Simulation summary

Calculations on Pb3SnSe4 (space group R-3m) (-2% biaxial strain in the (0001) plane) with DFT-PBEsol yield a cell volume per atom of 27 Å^3/atom.

Calculations on CHf₃N₃Ti (space group I4mm) with PET-OMat-S (machine-learned potential) yield a cell volume per atom of 11 Å^3/atom.

In the lab, unstrained GaS (P63/mmc) shows a volume of 21.57 Å³/atom (diffraction). With SevenNet-l3i5 (machine-learned potential), we obtain for GaS (space group Pnnm) (+1% uniaxial strain along [100]) a cell volume per atom of 24 Å^3/atom.

With DFT (LDA), we obtain for CsF₄TlZn (space group I4mm) a cell volume per atom of 17 Å^3/atom.

Calculations on Mg₂PdPtSi₄Sr₂ (space group C222) (+1.5% (100) biaxial strain) with DFT (LDA) yield a cell volume per atom of 19 Å^3/atom.

With HSE12s, we obtain for InLiMn₂Sn₂ (space group Imma) a cell volume per atom of 23 Å^3/atom.

Calculations on AgCuHgSnTe₄ (space group I4̄) with DFT-PBEsol yield a cell volume per atom of 31 Å^3/atom.

Calculations on HfMo₃Nb₂ (space group Cmmm) with mBEEF yield a cell volume per atom of 17 Å^3/atom.

With DFT-HSE06, we obtain for AuCuIn₂Te₄ (space group I4̄2m) a cell volume per atom of 32 Å^3/atom.

With PET-MAD-S 1.6 (machine-learned potential), we obtain for C₄GeSn₅ (space group I4̄m2) a cell volume per atom of 18 Å^3/atom.

With DFT-PBEsol, we obtain for Cd₅STe₄ (space group R3m) a cell volume per atom of 32 Å^3/atom.

With r2SCAN+D3(BJ), we obtain for Mg₂SSe₄Zn₃ (space group R3m) (+1.6% (101̄0) biaxial strain) a cell volume per atom of 23 Å^3/atom.

With DFT-HSE06, we obtain for CaMnS2O8 (space group C2/m) a cell volume per atom of 13 Å^3/atom.

Calculations on GeHfRu₂ (space group Fm3̄m) with DFT-r2SCAN yield a cell volume per atom of 15 Å^3/atom.

With DFT (LDA), we obtain for MoSe₂ (space group P6̄m2) a cell volume per atom of 22 Å^3/atom.

With DFT-HSE06, we obtain for NaLaVO4 (space group P4/nmm) (remark: not the ground state) a cell volume per atom of 13 Å^3/atom.

Calculations on Au₂CaIn (space group Fm3̄m) with PET-OMAD-S (machine-learned potential) yield a cell volume per atom of 20 Å^3/atom.

Calculations on KMg4P3 (space group R-3m) with DFT-HSE06 yield a cell volume per atom of 23 Å^3/atom.

Calculations on Ag₂Ca₄IrN₂Rh (space group I4/mmm) with DFT-HSE06 yield a cell volume per atom of 19 Å^3/atom.

With DFT-r2SCAN, we obtain for CaMg₃Se₄ (space group Cm) (-3.6% [010] uniaxial strain) a cell volume per atom of 28 Å^3/atom.

Calculations on AlAs₄B₃ (space group R3m) (P = 8 GPa) with DFT-r2SCAN yield a cell volume per atom of 15 Å^3/atom.

With DFT-PBEsol, we obtain for wolframite-type ScNbO4 (space group P2/c) (+2% uniaxial strain along [001]) a cell volume per atom of 12 Å^3/atom.

In experiments on unstrained Cr3Si (Pm-3n), the volume is 11.81 Å³/atom (diffraction). Calculations on A15 Cr₃Si (-3.6% (001) biaxial strain) with optB88-vdW yield a cell volume per atom of 11 Å^3/atom.

Calculations on Rh₂Ti (space group Cmmm) with BEEF-vdW yield a cell volume per atom of 15 Å^3/atom.

Calculations on PbSiSn₂ (space group P3m1) with PET-OMat-S (machine-learned potential) yield a cell volume per atom of 34 Å^3/atom.

With optB88-vdW, we obtain for Hf₂SSe₅Ti (space group Cm) a cell volume per atom of 24 Å^3/atom.

With DFT-HSE06, we obtain for O₄PtSr₃ (space group I4/mmm) a cell volume per atom of 16 Å^3/atom.

Calculations on PtS₄Zr (space group C2/m) with rVV10 yield a cell volume per atom of 21 Å^3/atom.

Calculations on GaInLi₂S₃Se (space group P1) with PET-OMat-S+D3(BJ) (machine-learned potential) yield a cell volume per atom of 22 Å^3/atom.

With DFT-PBEsol, we obtain for Co₂Ta₃Ti (space group Fmm2) a cell volume per atom of 15 Å^3/atom.

Experimentally, unstrained F6PTl (Pa-3) has a volume of 15.64 Å³/atom (diffraction). With DFT (LDA), we obtain for F₆PTl (space group R3̄m) (-0.8% (0001) biaxial strain) a cell volume per atom of 13 Å^3/atom.

With r2SCAN+SOC, we obtain for W2IrRu (space group P4/mmm) a cell volume per atom of 15 Å^3/atom.